Crystal & Symmetry & System & measured & Functional & Remark & Result \\
\hline
ordered Ba$_{0.5}$Sr$_{0.5}$ZrS$_{3}$ & P$\bar{6}$m2, #187 & - & - & PBEsol & doubtful: it includes the strain energy of another functional's geometry & enthalpy of formation -1.76 eV/atom \\
InScN2 & P4/mmm & - & - & PET-MAD-S 1.6 (machine-learned potential) & - & stiffness matrix element C44 134.7 GPa \\
cadmium monoxide & Fm$\bar{3}$m, #225 & - & bulk modulus 140 GPa & LDA & - & K$_{0}$ 167 GPa \\
FeCu & I4$_{1}$/amd, #141 & - & - & PBE & - & volume per atom 11.8 Å3/atom \\
FeSbI & Pmn2$_{1}$, #31 & - & - & HSE06 & - & computed lowest direct band-gap energy E$_{dir}$ 1.241 eV \\
tetragonal strontium titanium trioxide & - & -1% [001] uniaxial strain & unstrained SrTiO3 (I4/mcm): volume 11.84 Å³/atom (diffraction) & LDA & - & volume per atom 11.5 Å3/atom \\
ordered In$_{0.8}$Al$_{0.2}$P & Imm2, #44 & at 8 gigapascals & - & PBEsol & - & volume per atom 22.4 Å3/atom \\
ordered Cs$_{0.5}$Na$_{0.5}$HO & Pm, #6 & - & - & PBEsol & - & volume per atom 18.0 Å3/atom \\
CuAu-ordered InGaSb2 & P-4m2 & +0.5% biaxial strain in the (001) plane & - & PBE+D3(BJ) & - & volume per atom 32.0 Å3/atom \\
NaFeAsO4 & Pnma & - & - & SevenNet-0 (machine-learned potential) & not the ground state; without LO-TO splitting & highest optical phonon frequency at Γ 787 cm^-1 \\
iron monosilicide & P6/mmm, #191 & - & - & SevenNet-l3i5 (machine-learned potential) & - & volume per atom 13.2 Å3/atom \\
BaMn$_{3}$Co$_{4}$O$_{12}$ & Im$\bar{3}$, #204 & - & - & PBE+U & - & magnetization M 0.95 μ_B/atom \\
MoSi2-type Au$_{2}$Al & - & at 8 gigapascals & - & SevenNet-0 (machine-learned potential) & without LO-TO splitting & highest optical phonon frequency at Γ 207 cm^-1 \\
ordered Hf$_{0.5}$Ti$_{0.5}$Se$_{2}$ & P$\bar{3}$m1, #164 & lattice fixed to that of HfTiS$_{4}$ & - & HSEsol & - & computed band gap E$_{g}$ 0.00 eV \\
ordered Ga$_{0.5}$Al$_{0.5}$Sb$_{0.25}$As$_{0.75}$ & Fmm2, #42 & [001]–[010] shear strain: +3.6% & - & WC & - & directionally averaged hole effective mass (harmonic mean) 0.132 m_0 \\
w-boron nitride & P6$_{3}$mc, #186 & +1.6% (11$\bar{2}$0) biaxial strain, out-of-plane dimension fixed & - & PET-OMAD-S (machine-learned potential) & - & strain energy per atom 8.821 meV atom⁻¹; average in-plane stress (tensile positive) 14.52 GPa \\
ordered Ga$_{0.5}$Al$_{0.5}$N & R3m, #160 & (0001) biaxial strain, ε = +2% & - & PBE & - & min. optical phonon freq. at Γ (imag. as negative) 179.9 cm^-1 \\
BaTi2Sb2S & P4/mmm & - & - & PBEsol & - & unit-cell edge length a 4.681 Å; length of lattice vector c 6.507 Å; crystal density 5.924 g/cm³; average distance from each atom to its closest neighbor 2.677 Å \\
PdAuSn$_{8}$ & C222, #21 & (001) biaxial strain, ε = -0.75% & - & PBE & - & unit-cell edge length a 6.527 Å; b-axis lattice constant 11.61 Å; length of lattice vector c 6.654 Å; crystal density 8.254 g/cm³; average distance from each atom to its closest neighbor 2.832 Å; smallest first-neighbour distance of gold 2.896 Å \\
SrSnO$_{2}$ & P4mm, #99 & - & - & r2SCAN+rVV10 & - & electron band mass 0.50 m_0 \\
γ-InSe & R3m & -0.8% uniaxial strain along [11-20] & unstrained InSe (rhombohedral, R3m): smallest direct gap 1.35 eV & HSE06+D3(BJ)-ATM & - & computed lowest direct band-gap energy E$_{dir}$ 1.062 eV \\
Mg2CdZn5O8 & R3m & - & - & SevenNet-0 (machine-learned potential) & - & K$_{0}$ 118 GPa \\
TaNb$_{2}$N$_{3}$ & P$\bar{6}$m2, #187 & - & - & PBE & - & electronic density of states near the Fermi level (within about 0.2 eV) 0.089 states/eV per atom \\
silicon(IV) oxide & Imma, #74 & (100) biaxial strain, ε = -0.8% & - & non-SCC DFTB (tight binding) & - & min. optical phonon freq. at Γ (imag. as negative) -93.52 cm^-1 \\